Calculated properties

Q: What does DFT (PBEsol) give for Hg$_{2}$AsCl (R3m, No. 160)?
A: The a-axis lattice constant is 4.445 Å, the length of lattice vector c is 20.93 Å, the mass density is 7.117 g cm⁻³ and the nearest-neighbor distance averaged over all atoms is 2.619 Å.

Q: What does DFT (LDA) give for Co$_{3}$Ni$_{3}$GeSi$_{2}$ (Pm, No. 6) (remark: doubtful: it includes the strain energy of another functional's geometry)?
A: The formation energy is -0.42 eV atom⁻¹.

Task: estimate the RPBE+D3 result for AlB3As4 (P-43m) (-3% biaxial strain in the (001) plane).
Answer: volume per atom 15.6 Å³/atom

Task: estimate the DFT (PBEsol) result for columbite magnesium niobate.
Answer: hole effective mass (harmonic mean over directions) 2.146 m_0

Q: What does DFT (r2SCAN) give for SrBaRu2O6 (Fm-3m) (at 2 GPa)?
A: The calculated E$_{gap}$ is 0.00 eV.

Task: estimate the hybrid DFT (HSE06) result for Zn$_{4}$S$_{3}$O (P3m1, No. 156).
Answer: calculated E$_{gap}$ 2.03 eV

Task: estimate the PBE+U result for LiCaMnF$_{6}$ (lithium calcium manganese fluoride) (Cc, No. 9).
Answer: a-axis lattice constant 5.116 Å, unit-cell edge length b 9.174 Å, length of lattice vector c 9.925 Å and lattice angle β of the conventional cell 91.00 deg

Task: estimate the DFT (r2SCAN) result for Ca$_{4}$IBr$_{7}$ (Cm, No. 8).
Answer: a-axis lattice constant 13.33 Å, unit-cell edge length b 8.752 Å, length of lattice vector c 9.554 Å, mass density 3.431 g cm⁻³, nearest-neighbor distance averaged over all atoms 2.915 Å and lattice angle β of the conventional cell 132.7 deg

Task: estimate the DFT (PBE) result for the Y-Zr-Co compound YZrCo$_{6}$ (R3m, No. 160).
Answer: calculated lowest unoccupied minus highest occupied band energy on the Brillouin-zone sampling grid (can exceed the band gap, 0 if smaller than 0.1 eV) 0.00 eV

Q: What does DFT (PBEsol) give for the Ti-Ag-Al compound Ti$_{2}$AgAl$_{5}$ (P2, No. 3)?
A: The D(E) averaged from about 0.2 eV below to about 0.2 eV above E$_{F}$ is 0.647 states/eV per atom.

Q: What does DFT (PBEsol) give for Fe$_{4}$GaAlB$_{4}$ (iron gallium aluminum boride) (Cmmm, No. 65)?
A: The volume per atom is 8.9 Å³/atom.

Task: estimate the DFT (LDA) result for PbCd5SeTe5 (P3m1).
Answer: hole effective mass (harmonic mean over directions) 0.279 m_0

Q: What does DFT (PBE) give for the Mg-In compound MgIn (P$\bar{6}$m2, No. 187)?
A: The frequency of the lowest Γ-point optical mode (negative values denote imaginary frequencies) is 102.3 cm^-1.

Task: estimate the DFT (PBEsol) result for SnHfSi$_{2}$O$_{8}$ (Pm, No. 6) (Pm ordering, 44% unlike pairs) (remark: doubtful: a label or description may not fit the structure that was computed).
Answer: calculated E$_{gap}$ 2.30 eV

Task: estimate the PET-OMat-S (machine-learned potential) result for the Ag-In-Au-Sn compound AgIn$_{4}$AuSn$_{4}$ (C2, No. 5) (biaxially strained by +2.4% in the (010) plane).
Answer: volume per atom 26.4 Å³/atom

Task: estimate the SevenNet-0+D3(BJ) (machine-learned potential) result for anatase-type ZrO2 (I41/amd) (remark: without LO-TO splitting).
Answer: highest-frequency Γ mode without LO–TO splitting 598 cm^-1
In the lab, ZrO2 (monoclinic, P21/c) shows a highest zone-centre phonon of 757 cm⁻¹ (highest Raman-active mode, Raman spectroscopy).

Task: estimate the DFT (PBEsol) result for NaInO2 (R-3m).
Answer: m$_{e}$* 0.27 m_0

Q: What does PBE+D3(BJ) give for Cd$_{2}$Sb$_{2}$Te$_{5}$ (P$\bar{3}$m1, No. 164)?
A: The formation energy is -0.20 eV atom⁻¹.

Task: estimate the PET-OMAD-S (machine-learned potential) result for InGa$_{2}$AlAs$_{4}$ (indium gallium aluminum arsenide) (Pm, No. 6).
Answer: formation energy -0.29 eV atom⁻¹

Q: What does DFT (PBE) give for Pb$_{2}$ZrHfO$_{6}$ (lead zirconium hafnium oxide) (P4/mmm, No. 123)?
A: The formation energy is -2.48 eV atom⁻¹.

Q: What does DFT (PBE) give for a free-standing 2D crystal of CoNbS$_{4}$ (cobalt niobium sulfide) (uniaxial strain ε$_{xx}$ = +1.5%, x ∥ shortest lattice vector)?
A: The E$_{vac}$ − E$_{VBM}$ is 5.30 eV.

Q: What does SevenNet-0 (machine-learned potential) give for Ta2O5 (Cmmm) (+1.5% uniaxial strain along [100])?
A: The volume per atom is 14.2 Å³/atom.
When unstrained Ta2O5 (Pmmm) is measured, the volume is 12.73 Å³/atom (diffraction).

Q: What does DFT (PBEsol) give for MgCd$_{2}$ZnS$_{4}$ (magnesium cadmium zinc sulfide) (Cm, No. 8)?
A: The formation energy is -0.85 eV atom⁻¹.

Q: What does DFT (PBE) give for CdHg2SeTe2 (P3m1) (+3.6% shear strain between [1-100] and [11-20])?
A: The elastic strain energy is 1.902 meV per atom and the σ$_{shear}$ is 0.528 GPa.